First-principles data

intermetallic MgAuAl (F-43m) | r2SCAN meta-GGA | lowest principal plasma energy: 7.78 eV | flat-surface solar absorptance: 19 % | plasmonic figure of merit −ε′/ε″ at 633 nm: 3.38 | spectral reflectance at 633 nm: 88 % | daylight transmittance at a film thickness of 10 nm: 51 %
Bi2O13Te5 (P-1) | r2SCAN+rVV10 | volume: 16 Å3/atom
rhombohedral germanium telluride | rev-vdW-DF2 | heat of formation: -0.1 eV atom⁻¹; vs experiment: formation enthalpy -32.64 kJ/mol, or -0.16912 eV/atom (298 K)
Ti3Re3BeSi2 (titanium rhenium beryllium silicide) (P-62m) | linear response in PBEsol | λ_e-ph: 0.47
RbTlBr4 (rubidium thallium bromide) (I4_1/a) | r2SCAN, of the electrons alone, at long wavelengths | double refraction: 0.014
L12 LaSn3 (Pm-3m) | phonons alone in r2SCAN, at 300 K | electron MFP at room temperature from r²SCAN: 4.0 nm
Y3Tc2Ge3 (yttrium technetium germanide) (Cmcm) | GGA-PBEsol | smallest principal plasma frequency: 1.45 eV | intraband plasma frequency maximised over crystal directions: 3.42 eV | v_F (rms): 2.44 10⁵ m/s | product of bulk resistivity and electron mean free path: 20.5 10⁻¹⁶ Ω m² | ρλ along the best axis: 11.6 10⁻¹⁶ Ω m² | ρλ along the worst axis: 57.0 10⁻¹⁶ Ω m²
Cs3CuTiS4 (cesium copper titanium sulfide) (C2) | r2SCAN meta-GGA | calculated direct gap E_g^dir: 2.40 eV
beta-zirconium nitride iodide | r2SCAN+rVV10, averaged at 300 K | average hole effective mass: 0.72 m0
2H-cadmium iodide | PBE0 | DFT-PBE0 energy gap E_g: 3.96 eV; vs experiment: band gap 3.48 eV (an indirect gap, at 77 K, by optical absorption, on a single crystal)
CO5Pb3 (Pnma) | a learned potential, on a structure that the potential relaxed and DFT didn't | volume after relaxation with a machine-learning interatomic potential instead of DFT: 16.30 Å3/atom | MLIP formation energy (MLIP-relaxed structure, no DFT relaxation): -1.265 eV atom⁻¹ | energy relative to competing phases from a machine-learning potential, on a geometry optimized with the potential but not with DFT: 71 meV/atom
LiMnIO6 (R3) | r2SCAN+U | volume: 10 Å3/atom
rubidium metaborate (R-3c) | r2SCAN+rVV10 | magnetic moment: 0.0 Bohr magnetons per atom
LaOPTc (P4/nmm) | PET-MAD | isochore slope dP/dT at room temperature computed with a machine-learned force field: 1.64 MPa/K
BF5Li2 (I4_1/amd) | r2SCAN, of the electrons alone, at long wavelengths | refractive index: 1.359 | double refraction: 0.010
ordered Mg0.5Zn0.5O (R-3m) | r2SCAN, averaged at 300 K | average hole effective mass: 3.004 m0
Na2HfSe3 (R-3) | r2SCAN+rVV10 | calculated density: 5.45 g/cc | energy relative to competing phases: 21 meV/atom | cohesive energy E_c: 4.35 eV atom⁻¹
AgScS2 (P3121) | r2SCAN meta-GGA | heat of formation: -1.4 eV atom⁻¹
ThNi2Si2 (I4/mmm) | GGA-PBEsol | magnetic moment: 0.0 Bohr magnetons per atom
AlN (F-43m) | r2SCAN meta-GGA | calculated density: 3.26 g/cc | energy relative to competing phases: 24 meV/atom | cohesive energy E_c: 5.80 eV atom⁻¹; vs experiment: AlN (P63mc): density 3.3 g/cm³ (ceramic, AlN > 97%); AlN (hexagonal, P63mc): cohesive energy 5.8 eV per atom (atomization energy from thermochemical data at 298 K)
RbKSiS3 (C2/m) | HSE06 hybrid DFT | calculated direct gap E_g^dir: 3.93 eV
GeMgRb2Se4 (C2) | r2SCAN+rVV10 | calculated density: 3.82 g/cc | energy relative to competing phases: 14 meV/atom | cohesive energy E_c: 3.42 eV atom⁻¹
NaBiMo2O8 (sodium bismuth molybdenum oxide) (I-4) | r2SCAN+rVV10 | static dielectric constant ε_0: 36; vs experiment: Na0.5Bi0.5MoO4 (tetragonal scheelite, I41/a): static permittivity 34.4 (ceramic, microwave dielectric measurement)
YFe2H (yttrium iron hydride) (C2/m) | r2SCAN meta-GGA | current spin polarization: 58 % | smallest principal plasma frequency: 2.74 eV | intraband plasma frequency maximised over crystal directions: 3.58 eV | product of bulk resistivity and electron mean free path: 23.7 10⁻¹⁶ Ω m² | ρλ along the best axis: 19.0 10⁻¹⁶ Ω m² | ρλ along the worst axis: 28.4 10⁻¹⁶ Ω m²